Calculated properties

Formula, Symmetry, Theory, V/N [A^3/atom], experiment
tetragonal Pd5Pt3, No. 139, EAM (force field), 14.7, -
GaAlInP2As, Cm, r²SCAN, 22.9, -
rhombohedral Ga2CS, No. 160, PET-MAD-S 1.6 (machine-learned potential), 16.0, -
tetragonal K2ReICl5, No. 107, SevenNet-0 (machine-learned potential), 31.7, -
Sc3AlIn2N6, Cm, PET-MAD-S 1.6+D3(BJ) (machine-learned potential), 11.1, -
Heusler LuCu2In, Fm-3m, PBE, 17.7, volume 17.24 Å³/atom (diffraction)
V, Im-3m, PET-MAD-S 1.6 (machine-learned potential), 13.5, volume 13.88 Å³/atom (diffraction)
orthorhombic sodium tetrabromogallate, No. 63, MACE-MPA-0+D3(BJ) (machine-learned potential), 34.4, -
orthorhombic In4GaAs5, No. 44, LDA, 26.5, -
rocksalt thorium mononitride, -, r²SCAN, 17.3, volume 17.01 Å³/atom (diffraction)
rhombohedral AgAl, No. 166, PBEsol, 16.2, -
Pb2SSe, R-3m, PBEsol, 26.9, -